Computed values

cubic Cr1 La1 O3 (space group Pm-3m) was studied in LAK (remark: not the ground state; doubtful: it includes the strain energy of another functional's geometry), where its formation energy equals -3.2 eV atom⁻¹. Experimentally, Cr1 La1 O3 (Pnma) has a formation enthalpy of -1536 kJ/mol (298.15 K, from solid-state cell emf measured at 875-1175 K).

Within PBEsol, rhombohedral As2 Sc1 V1 (space group R-3m) (+1.6% (0001) biaxial strain) is found to have an out-of-plane strain normal to (0001) of -1.544 %.

Within PBEsol, Sr2ScNbO6 (space group P4/mmm) (remark: doubtful) is found to have a conduction-band effective mass of 0.42 mₑ.

cubic F1 H1 Mg1 (space group F-43m) was studied in PBEsol (remark: doubtful), where its conduction-band effective mass equals 0.46 mₑ.

monoclinic In1 Sn1 (space group C2/m) was studied in PBE, where its formation energy equals 0.0 eV atom⁻¹.

orthorhombic Al5 Ni1 Rh2 (space group Pmm2) was studied in PBEsol, where its average volume per atom equals 14 Å³/atom.

Within revPBE, tetragonal Nb1 O4 Y1 (space group P-4m2) (at p = 12 GPa) is found to have an average volume per atom of 11 Å³/atom. Experiment gives Nb1 O4 Y1 (C2/c) at ambient pressure a volume of 12.22 Å³/atom (diffraction).

Within SCAN, monoclinic C1 Ge3 Pb3 Sn1 (space group Cm) (remark: doubtful: it includes the strain energy of another functional's geometry) is found to have a formation energy of 0.5 eV atom⁻¹.

Within PBEsol, orthorhombic Ca2 Ir2 O5 (space group Pbam) (remark: without LO-TO splitting) is found to have a top zone-centre optical mode of 670 cm⁻¹.

rhombohedral O3 Rb2 Sn2 (space group R-3m) (-0.5% (0001) biaxial strain) was studied in PBE, where its computed band gap E_g equals 1.2 eV.

Within HSEsol, a sheet of ordered Mo0.75W0.25Se2 (remark: doubtful: the gap is so narrow that the bands may be crossed or inverted) is found to have a computed band gap E_g of 0.1 eV.

rhombohedral Ag1 Cl2 Li1 (space group R-3m) (uniaxial [0001] strain of +0.5%) was studied in PBEsol, where its unit-cell edge length a equals 3.717 Å, its cell parameter along the c axis equals 18.57 Å, its crystal density equals 4.164 g/cm3, its average nearest-neighbor distance ⟨d_NN⟩ equals 2.611 Å, its shortest Ag–X distance (X in the first shell) equals 2.721 Å and its largest Ag–ligand distance in the first coordination shell equals 2.721 Å.